formula; space group; system; measured; method; remark; result
HfTa₆TeO₂₀; P4̄m2; (1 1 2) slab; -; r2SCAN; -; surface energy σ 1.44 J m-2
CoNiSi; C2/m; (1 0 1) slab; -; r2SCAN; perhaps lowered by a distortion; surface energy σ 2.09 J m-2
Y2Ge2O7; C2/m; -; Y2Ge2O7 (P43212): volume 13.01 Å³/atom (295 K, diffraction); r2SCAN; -; mean atomic volume 14.1 Å^3/atom
Sc₂ZrC₄; P4/mmm; -; -; r2SCAN; -; "density 4.55 g/cc; decomposition energy (negative if stable) 26 meV/atom; crystal binding energy relative to isolated atoms 6.94 eV per atom; electronic density of states at the Fermi level N(EF) 0.32 per eV per atom"
spinel MgRh₂O₄; -; temperature: 300; -; Boltzmann equation in r2SCAN; -; "orientation-averaged phonon thermal conductivity at room temperature from r²SCAN Boltzmann transport calculations 55.81 W/m-K; κ_lat along the lowest-conductivity axis (T = 300 K, BTE, r²SCAN) 55.81 W/m-K; anisotropy factor κ_lat(max)/κ_lat(min) at room temperature from the BTE with the r2SCAN meta-GGA 1.00; average frequency-normalised phonon linewidth at room temperature (Boltzmann transport, r2SCAN) 0.46 %; wave-like tunneling fraction of the lattice thermal conductivity at room temperature from the Boltzmann transport equation with r2SCAN 0.69 %"
RuZn5; Immm; -; -; PBEsol; -; mean atomic volume 13.4 Å^3/atom
ZnZrN₂; Pmc2₁; -; -; r2SCAN; -; ΔHf -1.07 eV per atom
PbSn2S5; Pnma; -; -; r2SCAN+rVV10, without spin-orbit coupling, averaged at 300 K; -; mean hole effective mass mh* 0.70 m_0
rhombohedral Al₄C₃; -; -; -; a model fitted to full electron-phonon transport (PBEsol, on bands fitted to HSE06's); not converged; highest direction-averaged hole power factor (PF), modeled by a fit to full matrix elements 19 μW/(cm K²)
rhombohedral LaAlO₃; R3̄c; -; formation enthalpy -1801.6 kJ/mol (perovskite, 298 K); HSE06; -; ΔHf -3.44 eV per atom
Sr₂Sn₂V₄WMoO₂₂; P1; start: r²SCAN; -; G₀W₀@r2SCAN; -; "smallest direct energy gap from single-shot GW with r²SCAN orbitals and eigenvalues 4.58 eV; direct QP gap minus fundamental QP gap (G_0W_0 from r2SCAN) 0.02 eV"
Ag₃Cd₂In; P2/c; -; -; r2SCAN; -; magnetization M 0.00 μB per atom
ScAl₇N₈; Pm; -; -; r2SCAN; -; "density 3.30 g/cc; decomposition energy (negative if stable) 99 meV/atom; crystal binding energy relative to isolated atoms 5.82 eV per atom"
Zr₃B₄N; R3̄m; -; -; r2SCAN; -; "density 6.39 g/cc; decomposition energy (negative if stable) 34 meV/atom; crystal binding energy relative to isolated atoms 7.08 eV per atom; electronic density of states at the Fermi level N(EF) 0.20 per eV per atom"
CaIn₂GeN₄; I4̄2m; -; -; r2SCAN; -; incompressibility 122 GPa
Mg₂IrAg; P4/mmm; -; -; r2SCAN; -; incompressibility 97 GPa
La₃BiO₇; Cmcm; -; -; HSE06; -; mean atomic volume 15.8 Å^3/atom
Sr₂AgCuO₄; C2/m; -; -; r2SCAN+U; -; ΔHf -1.82 eV per atom
Cr₄Ti₅GeO₁₈; P1; -; -; derived from displacements and Berry phases for the dielectric response (r2SCAN+U); -; lowest polar phonon frequency 129 cm^-1
BaPtSe3; P63/mmc; -; -; r2SCAN+rVV10; -; "density 7.18 g/cc; decomposition energy (negative if stable) 121 meV/atom; crystal binding energy relative to isolated atoms 4.39 eV per atom"
HfTiSi; Fmmm; -; -; r2SCAN; -; "density 8.28 g/cc; crystal binding energy relative to isolated atoms 5.95 eV per atom; electronic density of states at the Fermi level N(EF) 0.412 per eV per atom"
RbTiTaO₅; Pnma; -; -; HSE06+D3; -; magnetization M 0.00 μB per atom
half-Heusler LiZnP; -; -; -; r2SCAN; -; incompressibility 70 GPa
Mg3In2GaAs3Se3; Pmm2; -; -; HSE06; -; mean atomic volume 26.6 Å^3/atom